Simulation summary

formula; space group; system; method; remark; result; experimental value
ScHfGa6; P4/mmm; -; vdW-DF2; doubtful; electronic DOS in a window of about ±0.2 eV centered on the Fermi energy 0.385 states/eV per atom; -
BeCd2S3; I-4m2; -; revPBE0; -; computed band gap 3.50 eV; -
Br2F4Rb2Te; I4/mmm; -; DFT-LDA; -; hole effective mass (harmonic mean over directions) 0.465 m0; -
Al5CoNi; Cm; -; EAM (force field); -; cell volume per atom 15.0 A^3/atom; -
rutile HfO2; -; external pressure of 2.5 GPa; BLYP; -; computed smallest direct gap 3.879 eV; HfO2 (phase not stated) at ambient pressure: smallest direct gap 5.9 eV
Al3Cl4O4V; Fmm2; -; r²SCAN+D3(BJ); -; magnetic moment 0.17 μB/atom; -
SiSr; R-3m; -; BEEF-vdW; -; computed band gap 0.00 eV; -
Au2HfSr; P4/mmm; -; r²SCAN; -; E_f -0.57 eV per atom; -
Pt2Sc3; P-3m1; -; MS-B86bl; -; cell volume per atom 20.5 A^3/atom; -
Ir2SSe5Zr; Cm; -; HSE; -; electronic DOS in a window of about ±0.2 eV centered on the Fermi energy 0.363 states/eV per atom; -
F5SrTi; C2/c; -; PBEsol+SOC; -; magnetic moment 0.14 μB/atom; -
GaInN4Sc2; P3m1; ε = +1.6% along [0001], all other strain components zero; HSE; -; computed band gap 2.38 eV; -
F4SSe3Zn4; P1; -; HSE; doubtful: it includes the strain energy of another functional's geometry; ΔE_mix vs. C2 ZnSeF and C2 ZnSF 2.624 meV/atom; -
GeHgIn2Sr; I4mm; -; GGA-PBEsol; -; E_f -0.34 eV per atom; -
η-AuSn4; Ccce; -; TM; -; cell volume per atom 24.5 A^3/atom; AuSn4 (Aea2): volume 24.84 Å³/atom (diffraction)
Ag2Ba2Br5I; Cm; -; r²SCAN; -; E_f -1.73 eV per atom; -
AgInTe2; I-42d; -; HISS+SOC; -; cell volume per atom 33.8 A^3/atom; volume 33.02 Å³/atom (diffraction)
Nb3Al5; Pmmm; -; HSE03; -; electronic DOS in a window of about ±0.2 eV centered on the Fermi energy 0.442 states/eV per atom; -
Cl4H2KTl; I422; -; GGA-PBEsol; -; E_f -1.07 eV per atom; -
S2Si; Ibam; -; GGA-PBEsol; without LO-TO splitting; maximum zone-center phonon frequency (no LO-TO splitting) 604 1/cm; S2Si (bulk chain structure of edge-sharing tetrahedra, Ibam): highest zone-centre phonon 630 cm⁻¹ (Raman)
Cl3Sc; R-3; -; r²SCAN+D3(BJ); -; E_f -2.51 eV per atom; formation enthalpy -943.8 kJ/mol (298 K)
YNi4Sn; Cmmm; -; SCAN+rVV10; -; cell volume per atom 14.7 A^3/atom; -
α-GeTe; R3m; +5.4% shear strain between [11-20] and [1-100]; r²SCAN; -; "E_strained − E_unstrained 9.190 meV/atom; tangential stress 1.932 GPa"; -
Cd2HgMgTe4; P-42m; external pressure of 1 GPa; DFT-LDA; -; computed smallest direct gap 0.792 eV; -